{"compound": "In4AlAs2Sb3", "space_group": "Imm2", "method": "PBEsol", "G_Hill [GPa]": 23.66, "Young's modulus (Voigt–Reuss–Hill average) [GPa]": 61.19, "Poisson's ratio from the Hill-averaged bulk and shear moduli": 0.293, "empirical-model Hv [GPa]": 3.573, "longitudinal sound velocity vl (polycrystalline) [km/s]": 3.871, "isotropic aggregate VS [km/s]": 2.094}
{"compound": "La2Pt8P", "space_group": "Amm2", "system": "+0.8% uniaxial strain along [100]", "method": "rMS-RPBEl", "electronic density of states near the Fermi level (within about 0.4 eV) [states/eV per atom]": 0.453}
{"compound": "ytterbium oxysulfide (Yb2O2S)", "space_group": "P-3m1", "system": "at 3 GPa", "method": "N12-SX", "remark": "4f levels left out", "calculated bandgap [eV]": 4.44}
{"compound": "Zr4CN3", "space_group": "Cmmm", "method": "HSE06", "remark": "doubtful: it includes the strain energy of another functional's geometry", "formation energy per atom [eV atom⁻¹]": -1.72}
{"compound": "Hf4BP3", "space_group": "Pm-3m", "method": "HSE06", "electronic density of states near the Fermi level (within about 0.2 eV) [states/eV per atom]": 0.257}
{"compound": "In4Te2SeS", "space_group": "R3m", "system": "+2.25% biaxial strain in the (0001) plane", "method": "PET-OMat-S+D3(BJ) (machine-learned potential)", "strain energy [meV per atom]": 5.924, "average in-plane normal stress (+ tensile, − compressive) [GPa]": 1.312}
{"compound": "Mg5RhCu", "space_group": "P4/mmm", "method": "AM05", "mean atomic volume [A^3/atom]": 18.9}
{"compound": "La2NiAlO6", "space_group": "R-3", "system": "spins ferromagnetic", "method": "r2SCAN", "net magnetic moment μ [μ_B/atom]": 0.10}
{"compound": "Ti2Co7", "space_group": "Fmmm", "method": "SevenNet-l3i5 (machine-learned potential)", "formation energy per atom [eV atom⁻¹]": -0.23}
{"compound": "KLiAuAs", "space_group": "R3m", "method": "PBEsol", "electronic density of states near the Fermi level (within about 0.2 eV) [states/eV per atom]": 0.076}
{"compound": "Mg2AsN3", "space_group": "Cmc21", "system": "+3.38% shear strain between [100] and [001]", "method": "LAK", "calculated Eg (direct) [eV]": 3.817}
{"compound": "silicon diselenide (SiSe2)", "space_group": "Ibam", "system": "-0.75% uniaxial strain along [100]", "method": "SCAN0", "calculated Eg (direct) [eV]": 4.039}
{"compound": "Sr3MoS6", "space_group": "C2/m", "method": "HSE06", "mean atomic volume [A^3/atom]": 25.5}
{"compound": "Sc4PtZnAlGa", "space_group": "R3m", "method": "r2SCAN", "calculated density [g cm⁻³]": 5.972, "avg. NN distance rNN [Å]": 2.804, "cell parameter a [Å]": 4.710, "cell parameter along the c axis [Å]": 23.32, "⟨d⟩ from the Pt site to its 8 NNs [Å]": 2.884}
{"compound": "tantala (Ta2O5)", "space_group": "C2/m", "method": "HSE06", "mean atomic volume [A^3/atom]": 18.0, "experiment": "Ta2O5 (Pmmm): volume 12.73 Å³/atom (diffraction)"}
{"compound": "Zr3Pt2NiGe3", "space_group": "P3m1", "system": "on the lattice of Ti3Pt2NiGe3", "method": "HSEsol+SOC", "electron effective mass m* [mₑ]": 0.95}